CsCl-type FeAl(110) slab, 10.2 Å film by PBEsol => net magnetization 0.6 μB per atom
VOCl (space group Pmmn) by RPBE => net magnetization 0.7 μB per atom
L12 Ni3Pt (space group Pm-3m, #221) by PBE => net magnetization 0.6 μB per atom; vs experimental value: saturation moment per atom 0.415 μB (Cu3Au type, 0 K, ordered state)
CoCu(11-20) slab (space group P-6m2, #187), 6.1 Å film by PBE => net magnetization 0.9 μB per atom
hcp Ni (space group P6_3/mmc, #194) by LDA => net magnetization 0.6 μB per atom; vs experimental value: Ni (fcc, Fm-3m): saturation moment per atom 0.606 μB (0 K)
Ti2Co3Al3(11-20) slab (space group R3m, #160), 5.5 Å film by PBEsol => net magnetization 0.6 μB per atom
FeCoPd2 (space group Pmmm) by LDA => net magnetization 1.4 μB per atom
Co (space group Fd-3m) by PBEsol => net magnetization 1.7 μB per atom; vs experimental value: Co (P63/mmc): saturation moment per atom 1.72 μB (extrapolated to 0 K)
HfVO4 (space group I41md), (110) surface, 4.7 Å film by r²SCAN => net magnetization 0.2 μB per atom
Fe2CoNi(001) slab (space group Cmcm, #63), 6.2 Å film by LDA => net magnetization 2.0 μB per atom
Li2CrO3 (space group Cc) by LDA => net magnetization 0.3 μB per atom
MnFeNi2(100) slab (space group I-4m2, #119), 7.1 Å film by LDA => net magnetization 1.9 μB per atom
CuAl2-type CrSb2(101) slab, 4.3 Å film by r²SCAN => net magnetization 1.3 μB per atom
CuCrSe2(11-20) slab (space group R3m, #160), 3.7 Å film by vdW-DF2 => net magnetization 0.8 μB per atom
HfMn3Fe3Si4Ge2 (space group P1, #1) by PBEsol (remark: not the ground state) => net magnetization 0.7 μB per atom
MnCoPdNi (space group Pmm2, #25) by WC => net magnetization 1.5 μB per atom
MnAl (space group P4/mmm), (110) surface, 3.9 Å film by PBEsol => net magnetization 1.3 μB per atom
RbFeCl3 (space group P6_3/mmc, #194) by r²SCAN => net magnetization 0.8 μB per atom
CoCrSi2 (space group P21), (001) surface, 9.0 Å film by PBEsol => net magnetization 0.4 μB per atom
Cr2VTe4(001) slab (space group C2/m, #12), 12.3 Å film by PBE => net magnetization 1.3 μB per atom
VSnSe4 (space group C2/m, #12), sheet, 1 layer by LDA => net magnetization 0.0 μB per atom
FePd(10-10) slab (space group R-3m, #166), 3.9 Å film by PBEsol => net magnetization 1.7 μB per atom
RuNi, (110) film, about 9 Å thick ({100} on the underlying cubic axes), with Fe for the outermost Ru by revPBE => net magnetization 0.8 μB per atom
LiCoPO4 (space group I-4, #82) by WC => net magnetization 0.4 μB per atom; vs experimental value: LiCoPO4 (olivine, orthorhombic, Pnma): saturation moment per atom 0.5143 μB (along b, pulsed-field magnetization)
Co3Se4, (001) film, about 11 Å thick by PBEsol (remark: doubtful) => net magnetization 0.0 μB per atom
CaMn2Ge2(100) slab (space group I4/mmm, #139), 7.9 Å film by PBEsol => net magnetization 0.9 μB per atom
ilmenite NiTiO3 by HSE06 (remark: not the ground state) => net magnetization 0.4 μB per atom; vs experimental value: saturation moment per atom 0.446 μB (in a saturating field, 1.5 K, pulsed-field magnetisation)
VSnO4(100) slab (space group Cmmm, #65), 13.0 Å film by vdW-DF-C09 => net magnetization 0.2 μB per atom
SrCaRu2O6 (space group I-42m, #121) by PBEsol => net magnetization 0.3 μB per atom
TiNbO4(010) slab (space group Pnc2, #30), 7.0 Å film by PBEsol => net magnetization 0.0 μB per atom
FeCoPd (space group I4mm, #107) by PBEsol => net magnetization 1.6 μB per atom
dwornikite (H2NiSO5) by HSE06 => net magnetization 0.2 μB per atom